DFT results

[SCAN+rVV10] FePt₆Ni [P4/mmm, #123], (001)-plane biaxial strain: +2%: magnetic moment = 0.73 Bohr magnetons per atom
[PBEsol] MnFe₂Ga [P4/mmm, #123] (remark: not the ground state): magnetic moment = 1.17 Bohr magnetons per atom
[HLE17] IrCo₃Ni [Imm2, #44]: magnetic moment = 0.00 Bohr magnetons per atom
[TASK] MgV₂O₅ [Cmcm, #63]: magnetic moment = 0.25 Bohr magnetons per atom
[r²SCAN+rVV10] calcite-type FeBO3 [R-3c], -1% uniaxial strain along [0001]: magnetic moment = 0.00 Bohr magnetons per atom
[MGGAC] Fe₂CrCSn [P4/mmm, #123], (001)-plane biaxial strain: -2%: magnetic moment = 1.18 Bohr magnetons per atom
[PBEsol] Na2IrF6 [P-31m], at 5 GPa: magnetic moment = 0.11 Bohr magnetons per atom
[HSE06] Ca2FeTaO6 [P4/mmm]: magnetic moment = 0.50 Bohr magnetons per atom
[r2SCAN] Ag2MnGeSe4 [I-42m]: magnetic moment = 0.62 Bohr magnetons per atom
[r2SCAN] CrPtNi₆ [P4/mmm, #123]: magnetic moment = 0.34 Bohr magnetons per atom
[N12] FeCoSi [Pnma, #62], (010)-plane biaxial strain: +2.4%: magnetic moment = 0.60 Bohr magnetons per atom
[PBEsol] MoAu5 [P2/m], +1.6% biaxial strain in the (001) plane: magnetic moment = 0.00 Bohr magnetons per atom
[PBEsol] Nb₇Ni [Im3̄m, #229], lattice parameters set to V₇Ni values: magnetic moment = 0.00 Bohr magnetons per atom
[LDA] Cr4Al2SiC [P-6m2]: magnetic moment = 0.00 Bohr magnetons per atom
[PBEsol] MnFe₅CoNi [Immm, #71], (001) biaxial strain, ε_∥ = +3%, ε_⊥ = 0: magnetic moment = 2.14 Bohr magnetons per atom
[r²SCAN+SOC] Np₂Te₅ [P4₂/nmc, #137]: magnetic moment = 0.90 Bohr magnetons per atom
[MS2] rhombohedral chromium(III) chloride [R3̄, #148]: magnetic moment = 0.75 Bohr magnetons per atom; vs experiment: saturation moment per atom 0.72 μB (in a saturating field, magnetometry)
[PBEsol] Zr₂FeCo [P4/mmm, #123]: magnetic moment = 0.20 Bohr magnetons per atom
[LDA] Ba2CuOsO6 [I4/m]: magnetic moment = 0.07 Bohr magnetons per atom
[HSE06] Au₂AlFeO₄ [R3̄m, #166]: magnetic moment = 0.62 Bohr magnetons per atom
[MN12-SX] chromium diarsenide [Pnn2, #34], at 10 gigapascals: magnetic moment = 0.00 Bohr magnetons per atom
[rVV10] NiOF₃ [C2/m, #12]: magnetic moment = 0.40 Bohr magnetons per atom
[LDA] Ca₃NiN₂O [P4/mmm, #123] (remark: not the ground state): magnetic moment = 0.21 Bohr magnetons per atom
[PBEsol] UIr₂Ge₂ [I4/mmm, #139], (001) biaxial strain, ε_∥ = +3%, ε_⊥ = 0 (remark: not the ground state): magnetic moment = 0.49 Bohr magnetons per atom
[rev-vdW-DF2] MoReS₃Se [P3m1, #156], at 2 gigapascals: magnetic moment = 0.06 Bohr magnetons per atom
[r2SCAN] HfZr3Co4Pt4In4 [P-43m]: magnetic moment = 0.49 Bohr magnetons per atom
[r2SCAN] RuCo₅Cu₂ [P6̄m2, #187]: magnetic moment = 1.18 Bohr magnetons per atom
[r2SCAN] MnSnSb2O8 [Cmmm] (remark: not the ground state): magnetic moment = 0.41 Bohr magnetons per atom
[TPSS] RuTi₂O₆ [P312, #149], (0001)-plane biaxial strain: +1.5%: magnetic moment = 0.22 Bohr magnetons per atom
[r2SCAN] Y2Mo2O7 [Fd-3m], +2% biaxial strain in the (001) plane: magnetic moment = 0.36 Bohr magnetons per atom
[HSE06+D3(BJ)] NiNO₂F₆ [Cmmm, #65]: magnetic moment = 0.10 Bohr magnetons per atom
[EV93] VNbO4 [Cmm2], spins parallel: magnetic moment = 0.33 Bohr magnetons per atom